In the lab, unstrained GeO2 (P42/mnm) shows a static permittivity of 14.5 (single crystal, in the basal plane, infrared reflectance). PBE+D3(BJ)-ATM gives tetragonal GeO$_2$ (+1% biaxial strain in the (001) plane) a static dielectric constant of 16.